LiGaO2 [#141] by hybrid DFT (HSE06) → theoretical band gap 5.3 eV [experiment: LiGaO2 (Pna21): band gap = 5.6 eV (powder, optical band gap)]
Ga2Se5 [#12] by r²SCAN+rVV10 → theoretical band gap 1.4 eV